Computed values

[DFT-LDA] trigonal GaBP2 (space group P3m1, No. 156), biaxially strained by +3% in the (0001) plane: computed lowest direct bandgap = 0.241 eV
[evGW0@r2SCAN] monoclinic RbNaMgO2 (space group C2/c, No. 15), (001) biaxial strain, ε∥ = +3%, ε⊥ = 0: computed lowest direct bandgap = 5.004 eV
[PBEsol+D3] monoclinic ordered Cd0.5Hg0.5Se (space group Cm, No. 8), biaxially strained by +1.5% in the (001) plane (remark: doubtful: the gap is so narrow that the bands may be crossed or inverted): computed lowest direct bandgap = 0.139 eV
[vdW-DF-cx] tetragonal ordered Mg0.5Cd0.5Se (space group P-4m2, No. 115): computed lowest direct bandgap = 1.338 eV
[r2SCAN0] trigonal Al3As2Bi (space group P3m1, No. 156), lattice fixed to that of Al3As2Sb: computed lowest direct bandgap = 1.732 eV
[HSE06 hybrid DFT] orthorhombic Cd2ZnSe3 (space group Cmc2_1, No. 36), lattice fixed to that of Cd2ZnS3: computed lowest direct bandgap = 2.187 eV; vs observed: unstrained Cd2ZnSe3 (alloy, P63mc): band gap = 1.99 eV (295 K, photoluminescence)
[HSE06 hybrid DFT] Cd6TiO8 (space group Fm-3m): computed lowest direct bandgap = 1.427 eV
[DD-r2SCANH] hexagonal Zn4InGaO7 (space group P6_3/mmc, No. 194): computed lowest direct bandgap = 3.746 eV
[DD-r2SCANH] MgIn2GeN4 (space group I-4): computed lowest direct bandgap = 2.162 eV
[HSE06 hybrid DFT] CsRb2InBr4 (space group P2/m), +3.6% uniaxial strain along [010], other dimensions held: computed lowest direct bandgap = 4.132 eV
[DFT-LDA] orthorhombic Li3PSe4 (lithium tetraselenophosphate) (space group Pmn2_1, No. 31), at p = 1.5 GPa: computed lowest direct bandgap = 1.871 eV
[HSEsol] tetragonal YInV2O8 (space group I-4, No. 82): computed lowest direct bandgap = 3.562 eV
[HSE06 hybrid DFT] monoclinic AlBN2 (space group Cm, No. 8), at p = 4.5 GPa: computed lowest direct bandgap = 4.871 eV
[HSE06 hybrid DFT] NiAs-type magnesium selenide (space group P6_3/mmc, No. 194), biaxially strained by -0.75% in the (0001) plane: computed lowest direct bandgap = 3.486 eV, strain energy = 1.093 meV atom⁻¹, avg. in-plane stress (+ = tension) = -1.200 GPa; vs observed: unstrained MgSe (zinc blende, F-43m): band gap = 4.05 eV (300 K)
[DSH] tetragonal TaAsO5 (space group P4/nmm, No. 129), uniaxial strain ε = -3.6% along [110]: computed lowest direct bandgap = 7.543 eV
[HSE06 hybrid DFT] zincblende gallium(III) antimonide (space group F-43m, No. 216), [001]–[110] shear strain: +3.6%: computed lowest direct bandgap = 0.648 eV, strain energy = 5.337 meV atom⁻¹, shear stress = 1.658 GPa; vs observed: unstrained GaSb (F-43m): band gap = 0.8 eV (80 K, optical absorption edge)
[WC] GaSb2BP4 (space group Pm): computed lowest direct bandgap = 0.839 eV
[HSE06+D3(BJ)] triclinic PdPtSn2S8 (space group P-1, No. 2), biaxially strained by +1.2% in the (100) plane: computed lowest direct bandgap = 1.631 eV, strain energy = 3.493 meV atom⁻¹, avg. in-plane stress (+ = tension) = 2.348 GPa
[PBEsol+D3(BJ)] monoclinic ordered MgSnP1.5As0.5 (space group C2, No. 5), biaxially strained by +0.75% in the (001) plane: computed lowest direct bandgap = 1.164 eV
[DFT (PBEsol)] trigonal Ba3SrTa2O9 (space group P-3m1, No. 164), biaxially strained by +2.4% in the (10-10) plane: computed lowest direct bandgap = 3.469 eV
[HISS] monoclinic ordered Mo0.75W0.25O3 (space group Cm, No. 8), biaxially strained by +1.2% in the (001) plane: computed lowest direct bandgap = 3.277 eV
[HSE06 hybrid DFT] monoclinic CaZn3W4O16 (space group P2, No. 3): computed lowest direct bandgap = 4.701 eV
[DFT-LDA] tetragonal LaScNb2O8 (space group I-4, No. 82): computed lowest direct bandgap = 3.510 eV
[r2SCANh] ZrTiSe4Br4 (space group C2): computed lowest direct bandgap = 1.753 eV